## CdIr2Sn2 (space group P-3m1, No. 164), under biaxial strain of +3% in the (0001) plane, other dimensions fixed
r2SCAN results
mean nearest-neighbour (NN) spacing: 2.718 angstrom
shortest Ir nearest-neighbour distance: 2.681 angstrom
longest Ir–neighbour distance in the first coordination sphere: 2.862 angstrom

## ZrTiTe4Br4 (space group C2)
BEEF-vdW results
E_form: -0.9 eV atom⁻¹

## W3Mo5 (space group P-4m2, No. 115), lattice parameters set to Ta3Mo5 values
r2SCAN results
ab-plane electron-phonon resistivity at 300 K: 8.091 μΩ·cm
phonon-limited electrical resistivity ρc at 300 K: 7.929 μΩ·cm
electron-phonon coupling parameter: 0.346
300 K electron mean free path: 12.05 nm

## Ag2ZnSiS2Se2 (space group Fmm2, No. 42)
PBEsol results
electron effective mass m*: 0.13 m0

## RaSrSeTe (space group R3m, No. 160)
PBEsol results
calculated bandgap energy: 1.7 eV

## Ba3Fe2PbSe9 (space group P-3m1, No. 164)
r2SCAN results
remark: without LO-TO splitting
highest-frequency Γ mode without LO–TO splitting: 211 1/cm

## BaCaAg2As2 (space group P-3m1, No. 164), (11-20)-plane biaxial strain: +2%
r2SCAN results
remark: without LO-TO splitting
highest-frequency Γ mode without LO–TO splitting: 191 1/cm

## zinc-blende cadmium(II) selenide (space group F-43m, No. 216), under uniaxial strain of -1% in the [110] direction
WC results
cell volume per atom: 28 Å³ per atom
experimental value: unstrained CdSe (P63mc): volume = 28.05 Å³/atom (diffraction)

## alpha-dimagnesium tricarbide, under biaxial strain of -3.6% in the (001) plane, other dimensions fixed
PET-OMat-S (machine-learned potential) results
energy difference ΔE with respect to the unstrained lattice: 26.68 meV atom⁻¹
⟨σ∥⟩ (tension positive): -9.741 GPa

## SbGa3Se4Te2 (space group Cm, No. 8)
evGW@r2SCAN results
calculated smallest direct gap: 2.172 eV

## MgZnO2 (space group Pmmn, No. 59), at a pressure of 12 GPa
r2SCAN+D4 results
cell volume per atom: 9 Å³ per atom

## CaLa (space group P4/nmm, No. 129)
WC results
remark: doubtful
Fermi-surface average of vF: 1.753 10⁵ m/s

## Cu2ZnSiS4 (space group Pmn21)
r2SCAN+D4 results
remark: doubtful: it includes the strain energy of another functional's geometry
E_form: -0.7 eV atom⁻¹

## La2ScSn2 (space group Immm, No. 71)
r2SCAN results
N(E) within ~0.2 eV of EF: 0.883 states/eV per atom
directionally averaged bare plasma frequency: 2.324 eV
mean ρ0 × λ over crystal directions: 28.79 10⁻¹⁶ Ω m²

## strontium acetylide-II (space group C2/c, No. 15)
PET-MAD-S 1.6 (machine-learned potential) results
cell volume per atom: 19 Å³ per atom
experimental value: volume = 19.25 Å³/atom (diffraction)

## anosovite-type tritantalum pentanitride
HISS+SOC results
calculated bandgap energy: 2.9 eV

## L10 VPt
PET-OMAD-S (machine-learned potential) results
elastic tensor component C44: 173.1 GPa
Hill-averaged Poisson ratio: 0.246
polycrystalline P-wave velocity: 5.575 km s⁻¹
shear sound speed (polycrystalline): 3.235 km s⁻¹
Debye characteristic temperature from elastic data: 446.1 K

## Bi8PdRh3 (space group C2/m)
PET-MAD-S 1.6 (machine-learned potential) results
B0: 38 GPa

## Sc2InYN4 (space group P4mm, No. 99)
PET-MAD-S 1.6 (machine-learned potential) results
B0: 169 GPa

## GeTiO4 (space group Pmmm, No. 47)
PET-MAD-S 1.6 (machine-learned potential) results
cell volume per atom: 10 Å³ per atom

## Ni5AuSn6 (space group R-3, No. 148), under biaxial strain of -2.25% in the (0001) plane, other dimensions fixed
vdW-DF-cx results
calculated bandgap energy: 0.0 eV

## La3SeS2 (space group P-3m1, No. 164)
PET-OMAD-S (machine-learned potential) results
cell volume per atom: 25 Å³ per atom

## GaPOS3 (space group P1)
PBEsol results
G_VRH: 18.42 GPa
VRH Young's modulus: 44.61 GPa
Hill-averaged Poisson ratio: 0.211
polycrystalline P-wave velocity: 4.182 km s⁻¹
shear sound speed (polycrystalline): 2.531 km s⁻¹

## ZnCd3SSeTe2 (space group Cm, No. 8)
HSE06 results
E_form: -0.7 eV atom⁻¹